Computed values

* MgGe<sub>2</sub>O<sub>5</sub> [Cmcm], P = 5 GPa: PBEsol (remark: doubtful) m<sub>h</sub>* (harmonic average over directions) 2.132 m_e
* hexagonal perovskite Ba<sub>3</sub>Ir<sub>2</sub>NiO<sub>9</sub>: PBE+U formation energy from the elements -2.08 eV per atom
* Ba<sub>2</sub>SrHf<sub>3</sub>O<sub>9</sub> [P4mm], in the unit cell of Ba<sub>2</sub>SrTi<sub>3</sub>O<sub>9</sub>: HSEsol calculated min. direct gap 5.263 eV
* ZnSc [Pm-3m], on the lattice of ZnEr: r2SCAN DOS near E<sub>F</sub> (about ±0.2 eV) 0.819 states/eV per atom, avg. Fermi velocity v<sub>F</sub> 4.224 10⁵ m/s
* AlAsO<sub>4</sub> [I-4], uniaxial [001] strain of -1%: HSE06@PBE calculated E<sub>g</sub> 6.39 eV
* Au2AgSn2 [P3m1]: PBE calculated E<sub>g</sub> 0.00 eV
* L12 Pt<sub>3</sub>Al: SevenNet-l3i5 (machine-learned potential) formation energy from the elements -0.71 eV per atom; vs measured: Pt3Al (P4/mbm): formation enthalpy -280 kJ/mol (quoted from the de Boer 1988 and Pretorius 1991 compilations)
* CaPbSn<sub>2</sub>O<sub>6</sub> [Pmm2]: SevenNet-l3i5 (machine-learned potential) formation energy from the elements -1.73 eV per atom
* Lu<sub>2</sub>Pb<sub>2</sub>O<sub>7</sub> [C2/m]: PBEsol bulk modulus 97 GPa
* Ti<sub>2</sub>CN [Pmm2], +1.2% equibiaxial strain in (100): PET-OMat-S (machine-learned potential) average volume per atom 10.5 A^3/atom
* ordered AlP<sub>0.5</sub>As<sub>0.5</sub> [Pmn2<sub>1</sub>]: r2SCAN bulk modulus 84 GPa
* Na<sub>4</sub>Cd<sub>2</sub>CS<sub>2</sub> [P4/mmm]: r2SCAN (remark: without LO-TO splitting) highest Γ-point phonon frequency 331 cm^-1
* ordered CdS<sub>0.8</sub>Se<sub>0.2</sub> [R3m]: r2SCAN CBM effective mass 0.13 m_e
* NbVO<sub>5</sub> [Cm]: PBEsol m<sub>h</sub>* (harmonic average over directions) 2.048 m_e
* zinc-blende BeS [F-43m]: PBE mass per unit volume 2.355 g/cm³, average nearest-neighbor distance ⟨d<sub>NN</sub>⟩ 2.111 Å, a-axis lattice constant 4.875 Å, avg. NN distance at the Be site (4 neighbors) 2.111 Å; vs measured: density 2.36 g/cm³ (cubic, 298 K), a = 4.86 Å (sphalerite, powder)
* Li4Rh3CoO8 [P-1]: r2SCAN net magnetization 0.25 μB per atom